Simulation summary

Crystal & Symmetry & System & Theory & Remark & Result & experiment \\
\hline
BaSc$_4$O$_7$ & Pmn2$_1$, orthorhombic & in the BaGa$_4$O$_7$ lattice & r2SCAN & - & median ħω of optical transitions 8.552 eV & - \\
SrCaAgMg & P$\bar{1}$, triclinic & - & PBEsol & - & volumetric mass density 3.568 g/cm3; average nearest-neighbor distance 3.035 Å; lattice constant a 7.789 Å; lattice constant b 7.835 Å; lattice parameter c 8.748 Å & - \\
naphthalene & P2$_1$/c, monoclinic & - & r2SCAN+D3(BJ) & without LO-TO splitting & maximum zone-center phonon frequency (no LO-TO splitting) 3190 1/cm & - \\
LaV2 & P6/mmm & - & r2SCAN & not the ground state; doubtful & V/N 21 Å^3/atom & - \\
InCuS2 & R-3m & - & LDA & - & V/N 22 Å^3/atom & InCuS2 (I-42d): volume = 21.04 Å³/atom (diffraction) \\
arsenic(II) sulfide & Fm$\bar{3}$m, cubic & - & mBEEF & - & ⟨v$_F$⟩ 11.45 10⁵ m/s & - \\
Ra$_4$SrTe$_5$ & R$\bar{3}$m, rhombohedral & - & r2SCAN & - & volumetric mass density 5.910 g/cm3; average nearest-neighbor distance 3.561 Å; lattice constant a 5.055 Å; lattice parameter c 62.07 Å; mean bond length between the Ra site and its 6 nearest neighbours 3.614 Å & - \\
Li$_3$BiO$_4$ & I$\bar{4}$3m, cubic & - & HSE06 & - & calculated bandgap 2.9 eV & - \\
TiTaO$_4$ & I$\bar{4}$m2, tetragonal & +0.8% (001) biaxial strain & r2SCAN & - & magnetization M 0.1 μB/atom & - \\
Zr$_3$PtNiCuAl$_3$ & P$\bar{6}$, hexagonal & - & EAM (force field) & - & bulk modulus K 112 GPa & - \\
full-Heusler Co$_2$FeSi & - & shear strain of +3.6% between the [001] and [110] directions & r2SCAN & - & average DOS within approximately ±0.2 eV of the Fermi level 0.150 states/eV per atom; ⟨v$_F$⟩ 10.17 10⁵ m/s; spin polarization near E$_F$ 79.77 %; largest on-site spin moment 3.179 Bohr magnetons & unstrained Co2FeSi (L2_1 full Heusler, Fm-3m): ordered moment = 2.6 μB (for Fe, 300 K, XMCD at L2) \\
Ga3BP4 & I-42m & at 12 GPa & r2SCAN & - & V/N 16 Å^3/atom & - \\
EuAg$_2$Si$_2$ & I4/mmm, tetragonal & -1.6% (110) biaxial strain & PBEsol & - & average DOS within approximately ±0.2 eV of the Fermi level 1.329 states/eV per atom; spin polarization near E$_F$ 79.53 %; largest on-site spin moment 6.452 Bohr magnetons; strain energy per atom 5.147 meV per atom; mean in-plane stress (negative in compression) -2.825 GPa & - \\
SnVS$_2$Se$_2$ & P$\bar{3}$m1, trigonal & - & r2SCAN+rVV10 & - & average DOS within approximately ±0.2 eV of the Fermi level 0.279 states/eV per atom; spin polarization near E$_F$ 84.93 %; largest on-site spin moment 1.374 Bohr magnetons; m$_L$ (most magnetic element) -0.032 Bohr magnetons & - \\
Co$_2$PdFe$_4$ & I4mm, tetragonal & - & PBEsol & - & average DOS within approximately ±0.2 eV of the Fermi level 0.738 states/eV per atom; spin polarization near E$_F$ -28.80 %; largest on-site spin moment 2.786 Bohr magnetons & - \\
skutterudite LaRu$_4$Sb$_{12}$ & - & uniaxially strained by +1.5% along [001], zero transverse strain & PET-OMAD-S (machine-learned potential) & - & strain energy per atom 2.858 meV per atom; uniaxial stress (+ tensile, − compressive) 2.563 GPa & - \\
BaTiAs$_2$O$_8$ & C2/m, monoclinic & - & PBEsol & - & E$_{form}$ -2.1 eV per atom & - \\
Pb$_4$Sn$_2$S$_3$Se$_3$ & Cm, monoclinic & -1.5% (100) biaxial strain & r2SCAN & - & V/N 27 Å^3/atom & - \\
CaAuAs & P$\bar{6}$m2, hexagonal & - & r2SCAN & - & V/N 23 Å^3/atom & - \\
SrTaNO$_2$ & Pmc2$_1$, orthorhombic & -2% [010] uniaxial strain & PET-MAD-S 1.6 (machine-learned potential) & - & V/N 13 Å^3/atom & - \\
LaYO3 & Imma & +2% biaxial strain in the (100) plane & r2SCAN & - & V/N 16 Å^3/atom & - \\
V$_6$Ru$_7$ & R$\bar{3}$m, rhombohedral & -1.5% [0001] uniaxial strain & r2SCAN & - & average transverse strain 0.595 % & - \\
K$_5$CuP$_2$ & R$\bar{3}$m, rhombohedral & - & PBEsol & - & bulk modulus K 21 GPa & - \\
Mn$_6$CN$_2$ & P$\bar{3}$1m, trigonal & 10 GPa & optB88-vdW & - & calculated bandgap 0.0 eV & - \\
CsZnIrCl$_6$ & P312, trigonal & - & PBEsol & - & lowest zone-center optical phonon frequency (negative if imaginary) 41.25 1/cm; average electronic part of the relative permittivity 3.286; orientationally averaged refractive index in the long-wavelength limit 1.813; optical anisotropy Δn (n$_e$ − n$_o$) -0.217 & - \\
Ba$_6$Re$_2$N$_6$O & R$\bar{3}$, rhombohedral & - & PET-OMat-S (machine-learned potential) & - & V/N 23 Å^3/atom & - \\
MgZrIrCo & P42/mmc & - & r2SCAN & doubtful & energy relative to the F$\bar{4}$3m ordering 37.72 meV per atom & - \\
L10 CoPt & P4/mmm & +1% uniaxial strain along [001] & HSE06 & - & magnetization M 1.3 μB/atom & unstrained CoPt (P4/mmm): net moment = 1.2 μB/atom \\
Fe$_2$ZnAl & I4/mmm, tetragonal & ferromagnetic configuration & HSE06 & doubtful: it includes the strain energy of another functional's geometry & E$_{form}$ -0.1 eV per atom & - \\
Mo$_3$SSe$_5$ & Cm, monoclinic & +1.5% (001) biaxial strain & GFN1-xTB (tight binding) & - & calculated minimum direct band gap 1.440 eV & - \\
2H-tantalum disulphide & P6$_3$/mmc, hexagonal & -1.2% [1$\bar{1}$00] uniaxial strain & rVV10 & - & V/N 20 Å^3/atom & unstrained TaS2 (P63/mmc): volume = 19.18 Å³/atom (diffraction) \\
Fe$_6$Al$_2$O & Fm$\bar{3}$m, cubic & - & PBEsol+SOC & - & magnetization M 0.9 μB/atom & - \\